DSH gives digallium pentatelluride [I4/m] a calculated minimum direct energy gap of 1.772 eV. When Ga2Te5 (I4/m) is measured, the smallest direct gap is 1.36 eV (film, optical absorption corrected for scattering).